| crystal | space group | functional | remark | calculated Eg [eV] | measured |
|---|---|---|---|---|---|
| Ir2(SO4)3 | Ia-3d | DFT-HSE06 | - | 3.9 | - |
| stannite Cu2ZnGeS4 | I-42m | DFT-HSE06 | - | 1.6 | band gap = 2.25 eV (stannite, 300 K, direct) |
| tetragonal Ca1 Er4 Sb4 Te1 | I4/mmm, No. 139 | DFT-r2SCAN | 4f levels left out | 0.0 | - |
| monoclinic S5 Te4 | C2, No. 5 | DFT-HSE06 | - | 1.6 | - |
| monoclinic Mg4 O16 Te1 W3 | P2, No. 3 | DFT-HSE06 | - | 4.6 | - |
| monoclinic As2 Se3 Tb4 | Cm, No. 8 | DFT-HSE06 | 4f levels left out | 0.7 | - |
| WMoSe4 | Ama2 | DFT-HSE06 | - | 1.7 | Mo0.5W0.5Se2 (monolayer, P63/mmc): optical gap = 1.65 eV (monolayer, 12 K, photoluminescence) |
| rhombohedral CaMg3S4 (calcium magnesium sulfide) | R-3m, No. 166 | DFT-HSE06 | - | 3.9 | - |
| orthorhombic Sr2PdO3 (strontium palladium oxide) | Immm, No. 71 | GW (G0W0@r2SCAN) | - | 2.2 | - |
| orthorhombic Mo-Ir compound MoIr2 | Pnma, No. 62 | DFT-r2SCAN | - | 0.0 | - |
| CdGeO3 ilmenite | R-3, No. 148 | DFT-HSE06 | - | 3.4 | - |
| monoclinic Ag2 Co1 Ge1 O4 | Pc, No. 7 | r2SCAN+U | - | 0.5 | - |